## TiSb2 (I4/mcm), (101) surface, 8.7 Å film
r2SCAN results
electron work function: 4.14 eV

## NbFeSb half-Heusler (110) surface, thickness t = 10.5 Å
LDA results
remark: doubtful
electron work function: 4.39 eV

## TiMoTe4 (C2/m, monoclinic), nanosheet, 1-layer
LDA results
electron work function: 5.31 eV

## face-centered cubic Pd (111) surface, thickness t = 11.4 Å
PBEsol results
electron work function: 5.35 eV
measured: work function = 5.55 eV ((111) face)

## RhCoPt2 (010) surface (C2/m, monoclinic), thickness t = 5.4 Å
PBEsol results
electron work function: 5.12 eV

## NaYBi (001) surface (I4/mmm, tetragonal), thickness t = 8.3 Å
PBEsol results
electron work function: 3.14 eV

## WC-type NbN (11-20) surface, thickness t = 7.4 Å
PBE results
electron work function: 4.05 eV
measured: NbN (phase not stated): work function = 3.92 eV

## HfZrSe2Te2 (P2/m, monoclinic), nanosheet, 1-layer
LDA results
remark: doubtful
electron work function: 5.11 eV

## L12 Fe3Pd (111) surface, thickness t = 6.5 Å
r2SCAN results
electron work function: 4.69 eV

## AgCuAu2Sn2 (100) surface (Immm, orthorhombic), thickness t = 8.1 Å
PBE results
electron work function: 4.37 eV

## NiPt (11-20) surface (R-3m, rhombohedral), thickness t = 6.7 Å
revPBE results
electron work function: 4.27 eV

## CoGe (Pm-3m), (110) surface, 10.2 Å film
AM05 results
electron work function: 4.48 eV

## Ta2Nb2TeSe7, nanosheet
PBEsol results
remark: doubtful
electron work function: 4.89 eV

## ZrMo3Se3Te5 (Pm, monoclinic), nanosheet, 1-layer
vdW-DF-C09 results
remark: doubtful
electron work function: 5.41 eV

## Ta2VC3 (001) surface (Immm, orthorhombic), thickness t = 14.0 Å
PBE results
electron work function: 3.95 eV

## FeGa2S4, Sb dopant on a Fe site in a sheet, substituted fraction x = 1/4
PBEsol results
electron work function: 4.08 eV